Simulation summary

According to HSE12, tetragonal NaPtPS4 [I4/mcm, tetragonal] has a volume of 24.3 Å³ per atom.
According to HSE, rhombohedral CdPtH6 [R-3, rhombohedral] has a theoretical smallest direct gap of 3.519 eV, a shear modulus (Hill average) of 15.11 GPa, a Young's modulus (Hill average) of 38.31 GPa, an elastic constant C11 of 51.62 GPa, an elastic constant C12 of 8.39 GPa and an elastic constant C13 of 13.70 GPa.
According to r²SCAN, orthorhombic Hf3CO2 [Immm, orthorhombic] (-2% biaxial strain in the (001) plane) (remark: without LO-TO splitting) has a top optical phonon of 729 cm⁻¹.
According to r²SCAN, monoclinic Pd10ZnHg [C2/m, monoclinic] has a lowest optical phonon at the zone centre (negative if imaginary) of 79.35 cm⁻¹.
According to GGA-PBEsol, monoclinic OsAsSe [P2_1/c, monoclinic] has a theoretical band gap of 1.00 eV.
According to GGA-PBEsol, hexagonal Ni2InSn [P6_3/mmc, hexagonal] (remark: without LO-TO splitting) has a top optical phonon of 224 cm⁻¹.
According to LDA, Kr [P63/mmc] (at 2 GPa) has a theoretical smallest direct gap of 7.033 eV. In experiments on Kr (Fm-3m) at ambient pressure, the band gap is 11.6 eV (exciton series limit in absorption and reflection).
According to r²SCAN, tetragonal Ga2CS [I-42d, tetragonal] (on the lattice of Al2CS) has a mean distance to the nearest neighbour of 2.061 Å and a mean distance from the Ga site to its 2 nearest neighbours of 1.956 Å.
At the r²SCAN level, orthorhombic Cs2AgAs [Cmcm, orthorhombic] (+1.5% biaxial strain in the (001) plane) shows a lattice constant a of 11.35 Å, a lattice constant b of 8.308 Å, a lattice constant c of 6.379 Å, a density of 4.956 g/cm³, a mean distance to the nearest neighbour of 3.188 Å and a shortest distance from Ag to its first shell of neighbours of 2.546 Å.
At the HSE level, cubic MgTiF6 [Fm-3m, cubic] (on the lattice of MgHfF6) shows a theoretical smallest direct gap of 6.647 eV.
At the PBEsol+SOC level, rhombohedral K2MoBr6 [R-3, rhombohedral] shows a net moment of 0.22 μB per atom.
According to HSE06+BSE, r-BN [R3m, rhombohedral] (-2% uniaxial strain along [11-20]) has a binding energy of the lowest direct exciton of 0.817 eV, an energy of the lowest bright exciton of 5.216 eV and a refractive index at 589 nm with excitons of 2.200. Measurements on unstrained BN (hBN, P63/mmc) find an exciton binding energy of 149 meV (single crystal, optical absorption and cathodoluminescence). Measurements on unstrained BN (zinc blende, F-43m) find a refractive index of 2.1 (300 K, infrared).
At the PET-MAD-S 1.6 (machine-learned potential) level, tetragonal Cs4Cu3AgPo4 [I-42m, tetragonal] shows an energy of formation of -0.50 eV per atom.
At the r²SCAN level, Ga2GeSe [I-42d] shows a theoretical band gap of 0.84 eV.
At the GGA-PBEsol level, cubic Cr4NiGaS8 [F-43m, cubic] shows a density of states within about 0.4 eV of the Fermi level of 0.439 states/eV per atom, a spin polarisation near the Fermi level of 58.18 %, a shear modulus (Hill average) of 20.22 GPa, a Young's modulus (Hill average) of 56.69 GPa, an elastic constant C11 of 139.1 GPa and an elastic constant C12 of 74.58 GPa.
At the LDA level, cubic CaYCu4 [F-43m, cubic] shows a lowest optical phonon at the zone centre (negative if imaginary) of 107.1 cm⁻¹.
At the HSE level, monoclinic TaSnPtS6 [Cm, monoclinic] shows a theoretical band gap of 0.00 eV.
According to WC, orthorhombic B4AlSb3As2 [Imm2, orthorhombic] (+2.25% uniaxial strain along [001], other dimensions held) has a density of states within about 0.2 eV of the Fermi level of 0.074 states/eV per atom.
According to r²SCAN+rVV10, hexagonal W2TiMoTe8 [P-6m2, hexagonal] (-1.5% uniaxial strain along [11-20]) has a volume of 26.0 Å³ per atom.
According to HSE, monoclinic ZrTiV2N2 [Pm, monoclinic] has a theoretical band gap of 0.00 eV.
At the optB88-vdW level, InGa2Al3Sb6 [P3m1] shows a theoretical band gap of 0.00 eV.
According to PET-OMAD-S (machine-learned potential), rhombohedral SrZnO2 [R-3m, rhombohedral] (at 12 GPa) has a lowest optical phonon at the zone centre (negative if imaginary) of 104.1 cm⁻¹.
According to TASK, tetragonal CdAl2O4 [P-42m, tetragonal] (remark: doubtful) has a hole mass (harmonic mean over directions) of 4.810 m_e.
At the r²SCAN level, bridgmanite (MgSiO3) [Pnma] shows an energy of formation of -2.87 eV per atom. As measured, MgSiO3 (Pnma) has a formation enthalpy of -1457 kJ/mol (Mg-perovskite, 298 K).
At the HSE level, orthorhombic Ga4PNSb2 [Amm2, orthorhombic] shows a volume of 21.7 Å³ per atom.
At the r²SCAN+rVV10 level, hexagonal Ga2O [P6_3mc, hexagonal] shows an energy of formation of -0.83 eV per atom. In experiments on Ga2O (phase not stated), the formation enthalpy is -340 kJ/mol.
According to GGA-PBEsol, trigonal SrZn2P2 [P-3m1, trigonal] (at 6 GPa) (remark: without LO-TO splitting) has a top optical phonon of 325 cm⁻¹. Experiment gives SrZn2P2 (P-3m1) a highest zone-centre phonon of 313 cm⁻¹ (film, Raman).
According to PET-OMat-S (machine-learned potential), rhombohedral SrMg2Zn2Ga2 [R-3m, rhombohedral] has a bulk modulus of 44 GPa.
According to HSE06+D3(BJ), monoclinic CdHg3O4 [Pm, monoclinic] (+2% biaxial strain in the (010) plane) (remark: without LO-TO splitting) has a top optical phonon of 604 cm⁻¹.
At the GGA-PBEsol level, YNi2Ga [P63/mmc] shows an elastic constant C33 of 126.7 GPa, an elastic constant C44 of 39.62 GPa, a Poisson's ratio (Hill average) of 0.300, a longitudinal speed of sound in a polycrystal of 4.813 km/s, a transverse speed of sound in a polycrystal of 2.571 km/s and an elastic Debye temperature of 340.1 K.
According to GGA-PBEsol, tetragonal Li2ZnSnTe4 [I-42m, tetragonal] has a lowest optical phonon at the zone centre (negative if imaginary) of 43.88 cm⁻¹, a mean lattice thermal conductivity at 300 K of 4.237 W/(m K), a lattice thermal conductivity across the c axis at 300 K of 5.238 W/(m K) and a mean lattice thermal conductivity at 300 K with a single isotope of each element of 4.344 W/(m K).
At the r²SCAN level, trigonal Zn2SeTe [P3m1, trigonal] shows a density of 5.463 g/cm³, a mean distance to the nearest neighbour of 2.523 Å, a lattice constant a of 4.163 Å, a lattice constant c of 20.50 Å and a mean distance from the Zn site to its 4 nearest neighbours of 2.555 Å.